DFT results

tetragonal Hf<sub>4</sub>CrZn<sub>3</sub> [P4/mmm] by r2SCAN meta-GGA -> unscreened plasma energy of free electrons 2.78 eV, least unscreened plasma energy over polarisations 1.49 eV, lowest plasmon 16.27 eV, sunlight absorbed by an opaque piece 47 %, daylight through a 10 nm film 20 %, width of hyperbolic range 0.00 eV
Rb4Hg3F12 [R-3m] by r2SCAN meta-GGA -> nearest neighbours (Hg–F) 2.13 Å, nearest neighbours (Rb–F) 2.79 Å
monoclinic CuMnV<sub>4</sub>O<sub>12</sub> [C2] by r2SCAN+U -> elastic constant (C44) 24.1 GPa, elastic constant (C55) 29.4 GPa, elastic constant (C66) 38.0 GPa, elastic constant (C15) -7.2 GPa, elastic constant (C25) -7.5 GPa, elastic constant (C35) -6.0 GPa
orthorhombic Nb<sub>2</sub>W<sub>4</sub>Si<sub>5</sub> [Ibam] by r2SCAN meta-GGA -> states at the Fermi level per eV per atom of its element (Nb 4d) 0.99, states at the Fermi level per eV per atom of its element (W 5d) 0.84, states at the Fermi level per eV per atom of its element (Si 3p) 0.083
tetragonal Hg<sub>2</sub>SiTe<sub>4</sub> [I-42m] by r2SCAN+rVV10 -> energy above hull 18 meV/atom, cohesive energy 2.46 eV/atom, density 6.64 g/cm³, formation energy with spin-orbit coupling -0.136 eV/atom
BiInS [C2/m] by r2SCAN+rVV10 -> bulk over shear modulus 1.99, longitudinal sound speed 2.23 km/s, transverse sound speed 1.22 km/s, mean sound speed 1.36 km/s, Debye temperature 131 K, minimum lattice thermal conductivity 0.27 W/(m K)
orthorhombic C<sub>2</sub>H<sub>3</sub>N<sub>5</sub>O<sub>2</sub> [P2<sub>1</sub>2<sub>1</sub>2<sub>1</sub>] by r2SCAN+rVV10 shifted to the HSE06 gap -> refractive index at 589 nm (along a) 1.57, refractive index at 589 nm (along b) 1.84, refractive index at 589 nm (along c) 2.02
rhombohedral Mg<sub>3</sub>Pd<sub>4</sub>Cu [R-3m] by r2SCAN meta-GGA -> plasma frequency 5.75 eV, rms Fermi velocity 6.68 ×10⁵ m/s, resistivity times mean free path 11.4 ×10⁻¹⁶ Ω m², lowest plasma frequency 5.74 eV, highest plasma frequency 5.76 eV, resistivity times mean free path along best axis 11.3 ×10⁻¹⁶ Ω m²
orthorhombic KNaAuSb [Amm2] by HSE06 hybrid DFT -> theoretical least direct gap 1.12 eV, theoretical band gap with spin-orbit coupling 0.83 eV, theoretical least direct gap with spin-orbit coupling 1.04 eV
orthorhombic CsErZnSe<sub>3</sub> [Cmcm] by HSE06 hybrid DFT (remark: 4f levels left out) -> theoretical band gap 3.0 eV; vs measured: optical gap = 2.56 eV (for the face normal to the 10.9 Å axis, at an unstated temperature, by optical absorption, on a single crystal)
tetragonal TiVAg [I4/mmm] by r2SCAN meta-GGA -> nearest neighbours (V–V) 2.52 Å, nearest neighbours (Ti–V) 2.67 Å, nearest neighbours (Ag–Ag) 2.71 Å
Ca8N [Fm-3m] by r2SCAN meta-GGA -> colour CIELAB (L*) 82, colour CIELAB (a*) -1, colour CIELAB (b*) 18, colour CIELAB (C*) 18
monoclinic Hf<sub>2</sub>Fe<sub>2</sub>Si<sub>2</sub>C [C2/m] by r2SCAN meta-GGA -> volume 13 Å³/atom
monoclinic RbLiCaI<sub>4</sub> [P2<sub>1</sub>/m] by r2SCAN+rVV10 -> field gradient Vzz (Rb) -2.54 ×10²¹ V/m², field gradient's asymmetry (Rb) 0.32, quadrupole coupling size (Rb) 8.21 MHz, highest NQR line (Rb) 4.17 MHz, field gradient Vzz (Li) -0.023 ×10²¹ V/m², field gradient's asymmetry (Li) 0.95
triclinic C<sub>7</sub>H<sub>19</sub>CoN<sub>12</sub> [P-1] by HSE06 hybrid DFT -> theoretical least direct gap 3.60 eV, theoretical band gap with spin-orbit coupling 3.57 eV
orthorhombic Mn<sub>3</sub>Ru<sub>4</sub>Ga [Pmmm] by r2SCAN meta-GGA -> magnetisation 0.37 T, spin polarisation at Fermi level 11 %
TbBiCl6 [C2] by r2SCAN+rVV10 -> volume 31 Å³/atom
tetragonal FePt<sub>2</sub>Cu [I4/mmm] by r2SCAN meta-GGA -> interband ε2 (0.5 eV) 15, interband ε2 (0.75 eV) 15, interband ε2 (1 eV) 28, interband ε2 (1.25 eV) 29, interband ε2 (1.5 eV) 27, interband ε2 (2 eV) 34
tetragonal PbAlF<sub>5</sub> [I4/m] by r2SCAN meta-GGA -> energy above hull 5 meV/atom, cohesive energy 4.87 eV/atom, density 5.98 g/cm³, formation energy with spin-orbit coupling -3.265 eV/atom
orthorhombic La<sub>2</sub>Cu<sub>2</sub>Sn<sub>3</sub> [Cmcm] by r2SCAN meta-GGA -> field gradient Vzz (Cu) -1.73 ×10²¹ V/m², field gradient's asymmetry (Cu) 0.40, quadrupole coupling size (Cu) 9.19 MHz, highest NQR line (Cu) 4.72 MHz
orthorhombic BaSrGa<sub>4</sub>O<sub>8</sub> [Imm2] by r2SCAN meta-GGA -> shear modulus 42.2 GPa, Young's modulus 109 GPa, Poisson ratio 0.29, density 5.11 g/cm³, hydrostatic bulk modulus 85.9 GPa, universal anisotropy index 0.09
Ti2Ni2CuAl5 [P4/mbm] by r2SCAN meta-GGA -> absorption of a small sphere in water (400 to 700 nm) 14 μm²/μm³, absorption of a small sphere in water (700 to 1350 nm) 3.7 μm²/μm³
trigonal KLi<sub>2</sub>CeSb<sub>2</sub> [P-3m1] by r2SCAN+rVV10 -> electrons per atom (filled shells, K 3p) 6.0, band centre from the valence band top (filled shells, K 3p) -14.70 eV, electrons per atom (filled shells, Ce 5d) 1.9, electrons per atom (filled shells, Ce 4f) 1.2, band centre from the valence band top (filled shells, Ce 4f) -0.10 eV, electrons per atom (filled shells, Sb 5s) 1.6
monoclinic KSb<sub>2</sub>F<sub>7</sub> [P2<sub>1</sub>/c] by r2SCAN+rVV10 -> shear modulus 11.2 GPa, Young's modulus 29.6 GPa, Poisson ratio 0.32, density 4.34 g/cm³, hydrostatic bulk modulus 26.3 GPa, universal anisotropy index 1.4
rhombohedral CrGeOS [R3m] by r2SCAN+rVV10 -> field gradient Vzz (Cr) 3.51 ×10²¹ V/m², field gradient's asymmetry (Cr) 0.34, quadrupole coupling size (Cr) 12.7 MHz, highest NQR line (Cr) 6.48 MHz, field gradient Vzz (Ge) -3.22 ×10²¹ V/m², field gradient's asymmetry (Ge) 0.46
AcBi2O4Br [P4/mmm] by r2SCAN meta-GGA -> mean electron mass 0.29 m_e
tetragonal Rh<sub>5</sub>Cu [P4/mmm] by r2SCAN meta-GGA -> permittivity at 633 nm (ε1) -34, permittivity at 633 nm (ε2) 29
tetragonal Zr<sub>5</sub>Ge<sub>2</sub>Sb [I4/mcm] by r2SCAN meta-GGA -> nearest neighbours (Zr–Ge) 2.77 Å, nearest neighbours (Zr–Sb) 3.00 Å
tetragonal V<sub>2</sub>CoPt [P4/mmm] by r2SCAN meta-GGA -> largest spin moment within a sphere 1.34 μB
tetragonal HfZr<sub>2</sub>Ni<sub>4</sub>Bi<sub>2</sub>Sb<sub>2</sub> [I-42m] by r2SCAN shifted to the HSE06 gap -> refractive index at long wavelengths 4.23, electronic permittivity 17.9, refractive index at 589 nm 5.48, birefringence at long wavelengths 0.018, birefringence at 589 nm 0.271, onset of direct absorption at 1 per μm 1.39 eV
AgTe [Pnma] by r2SCAN+rVV10 -> energy above hull 8 meV/atom, cohesive energy 2.89 eV/atom, density 7.56 g/cm³, formation energy with spin-orbit coupling -0.046 eV/atom; vs measured: density = 7.61 g/cm³ (empressite, calculated from cell, X-ray)
orthorhombic Pd<sub>5</sub>Bi [Cmmm] by r2SCAN meta-GGA (remark: metallic, and in good metals electrons carry most of the heat) -> bulk over shear modulus 3.94, longitudinal sound speed 4.08 km/s, transverse sound speed 1.78 km/s, mean sound speed 2.01 km/s, Debye temperature 235 K, minimum lattice thermal conductivity 0.66 W/(m K)